Calculations on CdPbH4 [No. 123] (pressure: 8 GPa) with PET-OMAD-S (machine-learned potential) (remark: doubtful: it relaxed to a cell whose proportions differ from the given one's by over 8%) yield a volume of 11 Å³ per atom.
Calculations on Al2In3P5 [No. 119] (biaxially strained by +2% in the (001) plane) with PET-OMat-S (machine-learned potential) yield a volume of 24 Å³ per atom.
Calculations on Zr2SiGeO8 [No. 44] with LAK yield a calculated band gap of 3.1 eV.
Calculations on VNb3C2N2 [No. 8] with PET-OMat-S (machine-learned potential) (remark: without LO-TO splitting) yield a highest zone-center phonon of 641 cm⁻¹.
Calculations on PAsO4 [No. 62] (biaxially strained by -3% in the (100) plane) with PET-MAD-S 1.6+D3(BJ) (machine-learned potential) yield a volume of 12 Å³ per atom. Experimentally, unstrained PAsO4 (Pnma) has a volume of 12.71 Å³/atom (diffraction).
With vdW-DF, we obtain for NbSi2 [No. 63] a formation energy of -0.2 eV per atom. As measured, NbSi2 (P6222) has a formation enthalpy of -161 kJ/mol (give or take 0.017, at 298 K).
Calculations on Al3AsSb2 [Imm2] with PBE (remark: doubtful) yield an electron effective mass of 0.10 electron masses.
With PBEsol, we obtain for Zn2SnO3 [No. 8] a density of 5.646 g/cm³, a mean distance to the nearest neighbour of 1.962 Å, a lattice constant a of 19.47 Å, a lattice constant b of 3.300 Å, a lattice constant c of 5.464 Å and a β of the conventional cell of 94.47 °.
With PBE, we obtain for InCu7O4 [P2/m] a calculated band gap of 0.2 eV.
Calculations on beta-Si3N4 with HSE06@PBE yield a calculated band gap of 5.8 eV. In the lab, Si3N4 (amorphous) shows a band gap of 5.0 eV (approximate value).
With PBE, we obtain for MoSiC2 [P-4m2] (+3% biaxial strain in the (001) plane) a lattice constant a of 3.235 Å, a lattice constant c of 4.677 Å, a density of 5.025 g/cm³, a mean distance to the nearest neighbour of 1.971 Å, a shortest distance from Mo to its first shell of neighbours of 2.050 Å and a longest distance from Mo to its first shell of neighbours of 2.050 Å.
With revPBE, we obtain for Ti2ZrHfSi2Ge2 [No. 6] a density of states within about 0.4 eV of the Fermi level of 0.378 states/eV per atom.
With LDA, we obtain for Fe2Co3Ni3 [Pmmm] (+2.4% uniaxial strain along [100]) a magnetic moment of 1.5 μB per atom.
With MACE-MPA-0 (machine-learned potential), we obtain for ZnCdMg2O4 [No. 6] (under biaxial strain of +1.6% in the (001) plane, other dimensions fixed) an energy relative to the unstrained cell of 4.530 meV/atom and a mean in-plane stress, positive in tension of 3.288 GPa.
With PBE, we obtain for a two-dimensional crystal of Sn3HfS7Se (using the TiSn3S7Se cell parameters) an ionization energy of 6.4 eV.
Calculations on Cd2K4CS2 [No. 123] (pressure: 0.5 GPa) with PET-OMat-S (machine-learned potential) yield a volume of 27 Å³ per atom.
With PET-OMAD-S (machine-learned potential), we obtain for Sn3WO8 [No. 47] (biaxially strained by -0.5% in the (100) plane) an energy relative to the unstrained cell of 0.533 meV/atom and a mean in-plane stress, positive in tension of -1.411 GPa.
With PBE, we obtain for Zr2Sr3O7 [No. 139] (using the Sr3Ti2O7 cell parameters) an electron effective mass of 0.47 electron masses.
With EAM (force field), we obtain for Fe3CoNi2 [C2/m] (+2% biaxial strain in the (001) plane) a volume of 11 Å³ per atom.
With rSCAN, we obtain for AlLaH6 [No. 166] (biaxially strained by +1% in the (0001) plane) an energy relative to the unstrained cell of 0.312 meV/atom and a mean in-plane stress, positive in tension of 1.564 GPa.
Calculations on Nb2CSi [No. 59] with r²SCAN yield a density of 6.583 g/cm³, a mean distance to the nearest neighbour of 2.247 Å, a lattice constant a of 3.140 Å, a lattice constant b of 4.801 Å, a lattice constant c of 7.561 Å and a mean distance from the Nb site to its 2 nearest neighbours of 2.147 Å.
Calculations on NaCl-type CeSb (biaxially strained by -1% in the (001) plane) with PBEsol (remark: doubtful) yield a density of states within about 0.2 eV of the Fermi level of 3.148 states/eV per atom and a spin polarisation near the Fermi level of 83.47 %.
Calculations on WMoO6 [Pm] (+3% biaxial strain in the (001) plane, other dimensions held) with rVV10 (remark: doubtful) yield an electron effective mass of 1.25 electron masses.
With PBE, we obtain for SnZrBa2O6 [No. 123] (using the Pb2ZrSnO6 cell parameters) an electron effective mass of 0.31 electron masses.